DFT results

* MgZnSiO$_4$ (Imma, orthorhombic): MACE-MPA-0 (machine-learned potential) isotropic shear modulus μ (Hill approximation) 87.68 GPa, modulus of elasticity (Hill average) 224.0 GPa, ν$_{VRH}$ 0.277, longitudinal wave speed c$_L$ in a polycrystal 8.104 km s⁻¹, transverse sound velocity v$_t$ of the polycrystalline aggregate 4.497 km s⁻¹, θ$_D$ from elastic constants 693.5 K
* Ta$_3$B$_2$Si (P$\bar{3}$m1, trigonal), +2.4% [0001] uniaxial strain: LDA strain averaged over the two transverse directions -0.823 %
* cadmium(II) sulfide (P6$_3$mc, hexagonal), at the lattice parameters of CdSe: PET-OMAD-S (machine-learned potential) isotropic shear modulus μ (Hill approximation) 19.19 GPa, modulus of elasticity (Hill average) 48.11 GPa, elastic stiffness c11 59.34 GPa, elastic stiffness c12 21.50 GPa, elastic stiffness c13 16.37 GPa, elastic stiffness c33 65.29 GPa; vs measured: unstrained CdS (P63mc): Young's modulus = 45 GPa, C11 = 90.7 GPa, C13 = 47.9 GPa; unstrained CdS (hexagonal, P63mc): shear modulus = 15 GPa (293 K, polycrystal average from single-crystal data), C12 = 58.1 GPa (single crystal), C33 = 93.79 GPa (single crystal)
* Mn$_2$PCl (R$\bar{3}$m, rhombohedral), under 4.5 GPa pressure: PBE magnetic moment 0.00 μB/atom
* silver(I) sulfide (Pn$\bar{3}$m, cubic): PBEsol density 5.426 g/cm3, average distance from each atom to its closest neighbor 2.309 Å, unit-cell parameter a 5.333 Å, average nearest-neighbor distance at the 4-coordinate S site 2.309 Å; vs measured: Ag2S (P21/c): density = 7.32 g/cm³ (293 K)
* CaF2-type nickel disilicide, +1.5% biaxial strain parallel to (001): SCAN density of electronic states g(E) within roughly 0.2 eV on either side of the Fermi level 0.284 states/eV per atom, mean carrier speed at the Fermi energy 6.907 10⁵ m/s
* BiSbS$_3$, isolated sheet: LDA (remark: doubtful) CBM depth below vacuum 5.49 eV
* Hf$_8$C$_5$ (R$\bar{3}$m, rhombohedral): PET-MAD-S 1.6 (machine-learned potential) (remark: without LO-TO splitting) highest-frequency Γ mode without LO–TO splitting 639 cm^-1
* gold dioxide (R$\bar{3}$m, rhombohedral): LDA (remark: doubtful: it includes the strain energy of another functional's geometry) enthalpy of formation 0.07 eV atom⁻¹
* AlB3N2P2 (P3m1), at 0.5 GPa: GFN1-xTB (tight binding) density of electronic states g(E) within roughly 0.2 eV on either side of the Fermi level 0.110 states/eV per atom
* Cd4Zn2S3Se3 (P3m1): PET-OMAD-S+D3(BJ) (machine-learned potential) elastic stiffness c44 15.73 GPa, ν$_{VRH}$ 0.367, longitudinal wave speed c$_L$ in a polycrystal 4.049 km s⁻¹, transverse sound velocity v$_t$ of the polycrystalline aggregate 1.855 km s⁻¹, θ$_D$ from elastic constants 216.7 K
* Pb3Ge8C (Pm): LDA density 7.095 g/cm3, average distance from each atom to its closest neighbor 2.369 Å, unit-cell parameter a 7.362 Å, length of lattice vector b 3.993 Å, lattice parameter c 9.755 Å, interaxial angle β in the conventional cell 97.63 deg